Al$_{3}$PSb$_{2}$ (space group Pmm2) was studied in DFT (PBEsol), where its formation energy equals -0.22 eV atom⁻¹.
Within HSE06 hybrid DFT, β-Nb$_{2}$N is found to have a formation energy of -1.06 eV atom⁻¹. Measurements on it find a formation enthalpy of -255.6 kJ/mol (298.15 K, combustion bomb calorimetry).
Within SOGGA, SrLa2S2H4 (space group I4/mmm) is found to have a formation energy of -1.25 eV atom⁻¹.
Within r2SCAN-L, K2NbF4 (space group I4/mmm) is found to have a formation energy of -2.38 eV atom⁻¹.
Within DFT (PBEsol), Zr$_{4}$AuGe (space group I422) is found to have a formation energy of -0.57 eV atom⁻¹.
Within HSE06 hybrid DFT, TaNiAs (space group P$\bar{6}$2m) (remark: doubtful: it includes the strain energy of another functional's geometry) is found to have a formation energy of -0.47 eV atom⁻¹.
Within HSE06 hybrid DFT, RbAuSeTe2 (space group C2/c) is found to have a formation energy of -0.48 eV atom⁻¹.
ordered Sr$_{2}$Ge$_{0.5}$Sn$_{0.5}$ (space group R$\bar{3}$m) was studied in r2SCAN meta-GGA, where its formation energy equals -0.68 eV atom⁻¹.
LaNiGe (space group I4$_{1}$md) was studied in optB86b-vdW (remark: doubtful: it includes the strain energy of another functional's geometry), where its formation energy equals -0.76 eV atom⁻¹.
TaMoPt$_{2}$ (space group Pmmm) was studied in MACE-MPA-0 (machine-learned potential), where its formation energy equals -0.48 eV atom⁻¹.
ordered Hf$_{0.75}$Zr$_{0.25}$S$_{2}$ (space group P$\bar{3}$m1) was studied in rev-vdW-DF2 (remark: doubtful: it includes the strain energy of another functional's geometry), where its formation energy equals -1.72 eV atom⁻¹.
wolframite InNbO$_{4}$ was studied in MS-B86bl (remark: doubtful: it includes the strain energy of another functional's geometry), where its formation energy equals -2.13 eV atom⁻¹.
Zr4Si7Ge (space group Cm) was studied in PET-MAD-S 1.6 (machine-learned potential), where its formation energy equals -0.65 eV atom⁻¹.
Within r2SCAN+SOC, ZnZr$_{3}$ (space group P6$_{3}$/mmc) is found to have a formation energy of -0.10 eV atom⁻¹.
HfTaW$_{2}$C$_{4}$ (space group Cmmm) was studied in r2SCAN+SOC, where its formation energy equals -0.35 eV atom⁻¹.
ordered LaZnGe$_{0.5}$Sn$_{0.5}$ (space group P$\bar{6}$m2) was studied in r2SCAN meta-GGA, where its formation energy equals -0.74 eV atom⁻¹.